First-principles data

With HSE06+D3, we obtain for monoclinic Sb6SeTe8 [C2/m, no. 12] a mean atomic volume of 31.6 Å³/atom.
With r²SCAN+D3(BJ), we obtain for a (110) slab of monoclinic Sr2Zr3O8 [C2/m, no. 12] (thickness t = 16.9 Å) an electron affinity (EA) of 1.55 eV.
With DFT-PBEsol, we obtain for SnSi2Ge3 [C2221] a calculated Eg of 0.36 eV.
With DFT-PBEsol, we obtain for rock-salt magnesium sulfide [Fm-3m, no. 225] a mean atomic volume of 17.4 Å³/atom. In experiments on MgS (Fm-3m), the volume is 17.61 Å³/atom (diffraction).
Calculations on monoclinic HfLi2Au2Hg [Cm, no. 8] with BEEF-vdW yield a calculated Eg of 0.00 eV.
Calculations on the (11-20) surface of SrGeF6 [R-3m] (3.6 Å film) with HSEsol yield an ionization energy of 10.74 eV.
With DFT-PBEsol, we obtain for neutral Vac(Na) (site 1 of 2) in rhombohedral Na2CdMnCl6 [R3, no. 146] (30-atom cell, μi = μi(pure element)) a formation enthalpy of 3.43 eV.
With BEEF-vdW, we obtain for the (100) surface of Ag2CuSnSe4 [I-42m] (14.2 Å film) a N(E) within ~0.2 eV of EF of 0.524 states/eV per atom.
With HSE06+D3(BJ), we obtain for the (110) surface of RbKBrI [P4/mmm] (10.4 Å film) an electron affinity (EA) of 1.41 eV.
With PBEsol+U, we obtain for a (001) slab of monoclinic CuBiO3 [P2_1/c, no. 14] (thickness t = 8.4 Å) (remark: doubtful: it includes the strain energy of another functional's geometry) a surface energy σ of 0.49 J m-2.
Calculations on tetragonal Rb4Li4SeSTe2 [I4mm, no. 107] with DFT-PBEsol yield a calculated Eg of 2.26 eV.
Calculations on Cr(Mo) in trigonal sodium hexachloromolybdate(III) [P-31c, no. 163] (1-in-4 replacement) with DD-RSH-CAM yield a calculated largest eigenvalue gap in the neighborhood of the Fermi level of 5.744 eV, a calculated E_gap (HOMO-LUMO) of 5.744 eV, a net spin magnetisation per cell of 12 μ_B and a maximum atom-resolved spin moment of 2.943 μ_B.
Calculations on a (100) slab of tetragonal aluminum antimonide [P4_2/mnm, no. 136] (thickness t = 11.2 Å) with BLYP (remark: doubtful: it includes the strain energy of another functional's geometry) yield a surface energy σ of 0.36 J m-2.
With DFT (r2SCAN), we obtain for a (100) slab of tetragonal Nb2S [P4/nmm, no. 129] (thickness t = 5.0 Å) a mean NN distance of 2.466 angstrom, a geometric slab thickness excluding atomic radii of 3.669 angstrom and a min. internuclear distance of 2.383 angstrom.
With DFT (r2SCAN), we obtain for ThRuSi3 [I4mm] a unit cell dimension a of 4.228 angstrom and a unit-cell edge length c of 9.903 angstrom.
Calculations on Co(Cu) in infinite-layer CaCuO2 (1-in-8 replacement) with DFT (r2SCAN) (remark: doubtful) yield a substitutional energy of -0.78 eV.